DFT results

In2Ag2Sn3 (#139) | HSE06 hybrid DFT | electronic DOS in a window of about ±0.2 eV centered on the Fermi energy: 0.340 states/eV per atom
chromium dioxide (#160), keeping the MoO2 lattice | r²SCAN+D3(BJ) | electronic DOS in a window of about ±0.2 eV centered on the Fermi energy: 0.322 states/eV per atom | ⟨vF⟩: 2.312 10⁵ m/s | elastic stiffness constant C33: 19.45 GPa | Hill-averaged Poisson ratio: 0.106
C15 NbCo2 (#227) | HSE12 | electronic DOS in a window of about ±0.2 eV centered on the Fermi energy: 0.654 states/eV per atom | polycrystalline shear modulus in the Voigt-Reuss-Hill approximation: 97.37 GPa | Young's modulus (Voigt–Reuss–Hill average): 258.4 GPa | elastic stiffness constant C11: 392.5 GPa | elastic stiffness constant C12: 177.2 GPa | elastic stiffness constant C44: 91.08 GPa; vs experiment: Young's modulus = 290 GPa (nanoindentation)
Mo3Ru3Ga2 (#160) | r2SCAN meta-GGA (remark: doubtful: the average over energy may be far from the value at the Fermi level itself, and can even change the other way) | electronic DOS in a window of about ±0.2 eV centered on the Fermi energy: 0.337 states/eV per atom
TiMo2TaSi4 (#25), (100) in-plane biaxial strain of +2.4%, no out-of-plane cell relaxation | HSE06 hybrid DFT (remark: doubtful) | electronic DOS in a window of about ±0.2 eV centered on the Fermi energy: 0.273 states/eV per atom
MoRu3Ge4 (R3) | DFT (PBEsol) | electronic DOS in a window of about ±0.2 eV centered on the Fermi energy: 0.724 states/eV per atom
TaIr3Ga2 (#123), under 5 GPa pressure | r²SCAN+rVV10 | electronic DOS in a window of about ±0.2 eV centered on the Fermi energy: 0.250 states/eV per atom
Y2Mn3CoGe4 (#115) | r2SCAN meta-GGA | electronic DOS in a window of about ±0.2 eV centered on the Fermi energy: 0.530 states/eV per atom | spin polarisation in the vicinity of the Fermi level: -43.89 % | largest atomic spin magnetic moment: 3.784 μB
HfCuSi2 (#129) | r2SCAN meta-GGA | electronic DOS in a window of about ±0.2 eV centered on the Fermi energy: 0.363 states/eV per atom | polycrystalline shear modulus in the Voigt-Reuss-Hill approximation: 96.88 GPa | Young's modulus (Voigt–Reuss–Hill average): 237.0 GPa | elastic stiffness constant C11: 254.9 GPa | elastic stiffness constant C12: 98.52 GPa | elastic stiffness constant C13: 95.85 GPa
Mn2BiSb3 (#42) | MS1 | electronic DOS in a window of about ±0.2 eV centered on the Fermi energy: 0.528 states/eV per atom | spin polarisation in the vicinity of the Fermi level: -24.36 % | largest atomic spin magnetic moment: 3.691 μB
Zr3PdNiCuAl3 (#174), (11-20) in-plane biaxial strain of +1.5%, no out-of-plane cell relaxation | r²SCAN+rVV10 | electronic DOS in a window of about ±0.2 eV centered on the Fermi energy: 0.556 states/eV per atom | energy difference ΔE with respect to the unstrained lattice: 7.378 meV/atom | average in-plane stress (tensile positive): 4.508 GPa
ordered In0.6Al0.4P (#12) | r2SCAN meta-GGA | electronic DOS in a window of about ±0.2 eV centered on the Fermi energy: 0.402 states/eV per atom
ZrIrCo4 (F-43m), +1% uniaxial strain along [001] | BLYP | electronic DOS in a window of about ±0.2 eV centered on the Fermi energy: 1.265 states/eV per atom | spin polarisation in the vicinity of the Fermi level: -64.93 % | largest atomic spin magnetic moment: 1.427 μB
Ga3SbN2As2 (#6) | rSCAN | electronic DOS in a window of about ±0.2 eV centered on the Fermi energy: 0.027 states/eV per atom
Pd5Ag (C2/m) | r²SCAN+SOC | electronic DOS in a window of about ±0.2 eV centered on the Fermi energy: 1.582 states/eV per atom
Ba2Ga7Sn (#115) | DFT (PBEsol) | electronic DOS in a window of about ±0.2 eV centered on the Fermi energy: 0.281 states/eV per atom
Nb3Ni4 (#139), biaxially strained by -0.75% in the (110) plane | DFT (PBEsol) | electronic DOS in a window of about ±0.2 eV centered on the Fermi energy: 0.701 states/eV per atom | energy difference ΔE with respect to the unstrained lattice: 2.136 meV/atom | average in-plane stress (tensile positive): -2.928 GPa
MnIrO4 (#10) | DFT-LDA | electronic DOS in a window of about ±0.2 eV centered on the Fermi energy: 0.525 states/eV per atom | spin polarisation in the vicinity of the Fermi level: 28.36 % | largest atomic spin magnetic moment: 2.762 μB
GeSe3 (P21/m), -0.8% biaxial strain in the (001) plane | vdW-DF-C09 | electronic DOS in a window of about ±0.2 eV centered on the Fermi energy: 0.081 states/eV per atom
NiAl3 (Pmmm), -2.4% biaxial strain in the (010) plane | DFT-LDA | electronic DOS in a window of about ±0.2 eV centered on the Fermi energy: 0.414 states/eV per atom | ⟨vF⟩: 7.265 10⁵ m/s
PtZn (Pmmn) | r2SCAN meta-GGA | electronic DOS in a window of about ±0.2 eV centered on the Fermi energy: 0.298 states/eV per atom | ⟨vF⟩: 8.621 10⁵ m/s | polycrystalline shear modulus in the Voigt-Reuss-Hill approximation: 49.04 GPa | Young's modulus (Voigt–Reuss–Hill average): 134.5 GPa | Hill-averaged Poisson ratio: 0.371 | aggregate compressional wave velocity VP: 4.013 km s⁻¹
Ba2RuZnO6 (#225) | DFT (PBEsol) (remark: not the ground state) | electronic DOS in a window of about ±0.2 eV centered on the Fermi energy: 0.518 states/eV per atom | spin polarisation in the vicinity of the Fermi level: 86.78 % | polycrystalline shear modulus in the Voigt-Reuss-Hill approximation: 61.50 GPa | Young's modulus (Voigt–Reuss–Hill average): 161.2 GPa | largest atomic spin magnetic moment: 1.024 μB | Hill-averaged Poisson ratio: 0.310
IrAl8 (#139), under 20 GPa pressure | DFT-LDA | electronic DOS in a window of about ±0.2 eV centered on the Fermi energy: 0.394 states/eV per atom
Co2Al2Ge (P-3m1) | WC | electronic DOS in a window of about ±0.2 eV centered on the Fermi energy: 0.629 states/eV per atom